Task: estimate the HSE06 result for rubidium tetrachlorochromate(II) in I4/mmm.
Answer: theoretical band gap Eg 0.76 eV

Q: What does r²SCAN+rVV10 give for BaMgHgAs2 in Pnma?
A: The formation enthalpy is -0.83 eV/atom.

Experiment gives MgPt (P213) a formation enthalpy of -157 kJ/mol (give or take 0.022, at 298 K, by solution calorimetry).
Task: estimate the GGA-PBE result for MgPt in Pm-3m.
Answer: formation enthalpy -0.82 eV/atom

Task: estimate the HSE06 result for zinc selenite in R-3.
Answer: theoretical smallest direct gap 5.10 eV

As measured, FeSiO3 (orthoferrosilite, Pbca) has a density of 3.99 g/cm³ (298 K).
Q: What does r²SCAN+U give for ferrous metasilicate in P-1?
A: The ρ_calc is 4.76 g/cc.

Q: What does r²SCAN+U give for KNiF6 in R-3m?
A: The atomic volume is 13.2 Å³ per atom.

Q: What does PBEsol+DMFT at 600 K give for Rb2MnCl5 in Cmcm?
A: The share of the density of states projected onto magnetic ions at the poorer edge of that gap is 45 %.

Task: estimate the r²SCAN+rVV10 result for GdAg2 in Imma.
Answer: ρ_calc 9.48 g/cc, E_compound − E_competing phases 10 meV/atom, E_coh per atom 3.78 eV/atom and DOS at the Fermi level 0.57 per eV per atom

Q: What does evGW0 give for BaSc2Se4 in Cmcm?
A: The theoretical band gap Eg is 2.18 eV.

Task: estimate the vdW-DF3-opt2 result for 1T-hafnium disulfide in P-3m1.
Answer: magnetization M 0.00 μ_B/atom

As measured, AuSb2 (Pa-3) has a density of 9.91 g/cm³ (aurostibite, calculated from X-ray cell).
Q: What does r²SCAN give for AuSb2 in Pa-3?
A: The ρ_calc is 9.58 g/cc, the E_coh per atom is 2.90 eV/atom and the DOS at the Fermi level is 0.423 per eV per atom.

Q: What does GGA-PBE give for Hf3Ir3Ge2 in Cmcm?
A: The atomic volume is 17.8 Å³ per atom.

Task: estimate the r²SCAN result for Mn2PtGa in P4/mmm.
Answer: ρ_calc 10.55 g/cc, E_compound − E_competing phases -10 meV/atom, E_coh per atom 4.28 eV/atom and DOS at the Fermi level 0.29 per eV per atom

Q: What does r²SCAN give for Li3Sc3Ni2Sn3 in P3m1?
A: The magnetization M is 0.00 μ_B/atom.

Task: estimate the r²SCAN result for HfMn2Si2 in Pbcm.
Answer: maximum local magnetic moment 2.72 Bohr magnetons, saturation magnetization 0.00 T, unsigned degree of spin polarisation at EF 0.0 % and energetic preference for ferromagnetism over the lowest-lying alternative ordering -23 meV per magnetic atom

Q: What does r²SCAN+rVV10 give for MnNi6GeTe in Cmcm (remark: the magnetic order is undecided)?
A: The maximum local magnetic moment is 3.57 Bohr magnetons and the unsigned degree of spin polarisation at EF is 0.0 %.

Task: estimate the GGA-PBE result for half-Heusler MnCoSb in F-43m.
Answer: ρ_calc 7.94 g/cc, E_compound − E_competing phases 23 meV/atom, E_coh per atom 3.94 eV/atom and DOS at the Fermi level 0.60 per eV per atom

Q: What does HSEsol give for PdPt2S3 in P42/mmc?
A: The theoretical smallest direct gap is 1.42 eV, the ρ_calc is 9.01 g/cc and the E_compound − E_competing phases is 1 meV/atom.

Q: What does HSE06 give for Na2AgAuS2 in C2/c?
A: The theoretical band gap Eg is 3.08 eV.

Q: What does r²SCAN give for Ca13Ni2Zn2 in Immm?
A: The ρ_calc is 2.29 g/cc, the E_coh per atom is 2.35 eV/atom and the DOS at the Fermi level is 0.78 per eV per atom.

Experiment gives La2NiO4 (Cmce) an ordered moment of 1.7 μB (for Ni, roughly, by neutron diffraction).
Task: estimate the r²SCAN result for La2NiO4 in Cmce.
Answer: maximum local magnetic moment 1.52 Bohr magnetons, saturation magnetization 0.00 T and energetic preference for ferromagnetism over the lowest-lying alternative ordering -186 meV per magnetic atom

Task: estimate the r²SCAN result for AuCrS2 in P63/mmc.
Answer: maximum local magnetic moment 2.74 Bohr magnetons, saturation magnetization 0.00 T and energetic preference for ferromagnetism over the lowest-lying alternative ordering -7.7 meV per magnetic atom

Task: estimate the r²SCAN+rVV10 result for defect chalcopyrite HgIn2Te4 in I-4.
Answer: magnetization M 0.00 μ_B/atom

Q: What does r²SCAN+rVV10 give for Li2LaPd2 in I4/mmm?
A: The B is 55 GPa, the shear modulus G is 19 GPa and the Young's modulus is 52 GPa.